| Compound | Space group | Case | Method | Remark | Result | expt. |
|---|---|---|---|---|---|---|
| CaCd$_5$ | P6/mmm, No. 191 | - | DFT-PBEsol | - | mean atomic volume 23.2 A^3/atom | - |
| Mg$_5$CdZn$_2$O$_8$ | P4/mmm, No. 123 | 10 GPa | DFT (r2SCAN) | - | mean atomic volume 9.5 A^3/atom | - |
| Na$_2$TlInBr$_4$ | P2/m, No. 10 | - | DFT (r2SCAN) | - | E$_f$ -1.40 eV/atom | - |
| Mg$_2$Si$_3$GeO$_{10}$ | P$\bar{1}$, No. 2 | - | PBEsol+D3 | - | electron effective mass m* 0.43 m_0 | - |
| PtCo2Pd | P4mm | on the lattice of FeCo2Pd | DFT-PBEsol | - | average distance from each atom to its closest neighbor 2.448 Å; mean Pt-site bond distance (CN = 12) 2.626 Å | - |
| YNiP | P63/mmc | - | hybrid DFT (HSE06) | - | lowest zone-center optical phonon frequency (negative if imaginary) 126.9 cm-1 | - |
| scheelite-type BaWO4 | I41/a | at 1.5 GPa | DFT-PBEsol | without LO-TO splitting | highest Γ-point phonon frequency 924 cm-1 | BaWO4 (I41/a) at ambient pressure: highest zone-centre phonon = 925 cm⁻¹ (spontaneous Raman) |
| H$_3$BOF$_4$ | P$\bar{1}$, No. 2 | 3 GPa | HSE06+D3(BJ) | - | mean atomic volume 8.2 A^3/atom | H3BOF4 (P-1) at ambient pressure: volume = 9.84 Å³/atom (diffraction) |